DFT results

Compound & Space group & Case & Functional & Remark & Computed band gap [eV] & expt. \\
\hline
Ta2O5 & I4/mmm & at 2 GPa & HSE06@PBE & - & 3.51 & Ta2O5 (Amm2) at ambient pressure: band gap 4.0 eV (powder, diffuse reflectance) \\
AgTaO3 & Pm-3m & - & HSE06@PBE & - & 3.41 & - \\
potassium copper niobium selenide KCu$_{2}$NbSe$_{4}$ & Ama2 & - & PW91 & - & 1.44 & - \\
rutile-type SiO$_{2}$ & - & - & GLLB-SC & - & 8.62 & optical gap 8.75 eV (single crystal, 290 K, optical absorption threshold) \\
Mo3ReS7Te & P3m1, #156 & - & LDA & - & 0.00 & - \\
In$_{2}$SeS & R3m & uniaxial [0001] strain of -0.75% & PBE+D3(BJ) & - & 0.42 & - \\
ScGaN2 & R-3m & +1% biaxial strain in the (0001) plane & RPBE & - & 1.51 & - \\
Hg2SSe & Cm & - & SCAN & - & 0.00 & - \\
intermetallic ZrTiCo$_{2}$Bi$_{2}$ & P$\bar{4}$m2 & lattice fixed to that of ZrTiCo$_{2}$Sb$_{2}$ & WC & - & 0.95 & - \\
hexagonal BaTiO3 & P63/mmc & - & rev-vdW-DF2 & - & 1.91 & BaTiO3 (tetragonal perovskite): band gap 3.2 eV (approximate value) \\
Hf2Sn2SeS7 & P1 & +1% biaxial strain in the (001) plane & PBEsol & - & 0.24 & - \\
Nb2O5 & Pbam & - & HSE06@PBE & - & 4.53 & Nb2O5 (U3O8 type): band gap 3.3 eV \\
BN & P$\bar{6}$m2 & relaxed from P$\bar{6}$m2 & PBE0@PBE & - & 6.36 & optical gap 6.04 eV (deep-UV cryogenic micro-photoluminescence of the exciton) \\
Zn2Ge & Fd-3m & - & r²SCAN & - & 0.00 & - \\
lithium manganese oxide LiMnO$_{2}$ & P$\bar{1}$ & -4.5% biaxial strain in (001), no Poisson relaxation & HSE06 & - & 3.72 & - \\
LaRbS2 & R-3m & uniaxial [0001] strain of +0.8% & PBE+D3(BJ) & - & 2.43 & LaRbS2 (R-3m): optical gap 3.84 eV (at room temperature, from photoluminescence excitation spectra, on an Eu-doped single crystal) \\
potassium barium bismuth oxide KBa$_{4}$Bi$_{3}$O & I4/mcm & lattice fixed to that of KBa$_{4}$Sb$_{3}$O & r2SCAN+D3(BJ)-ATM & - & 1.12 & - \\
AgSb3 & Pm-3m & - & r²SCAN & - & 0.00 & - \\
magnesium nickel oxide MgNiO$_{2}$ & Fd$\bar{3}$m & lattice fixed to that of FeNiO$_{2}$ & PBE & doubtful & 1.00 & - \\
ScCu3Ga2O6 & C2/m & - & HSE03 & - & 2.64 & - \\
Co$_{2}$NF & P$\bar{4}$m2 & 5 GPa & PBEsol & - & 0.00 & - \\
intermetallic YFe$_{3}$ & R$\bar{3}$m & +1.6% equibiaxial strain in (0001) & PBE & - & 0.00 & - \\
Ca2Sc2O5 & Ima2 & - & HSE06+D3(BJ)-ATM & - & 5.13 & - \\
indium aluminum nitride InAlN$_{2}$ & P3m1 & 1.5 GPa & PW91 & - & 0.94 & Al0.5In0.5N (alloy, wurtzite, P63mc): optical gap 2.56 eV (film, sputtered on sapphire, degenerate n-type 10^20-10^21 cm-3, Burstein-Moss shifted) \\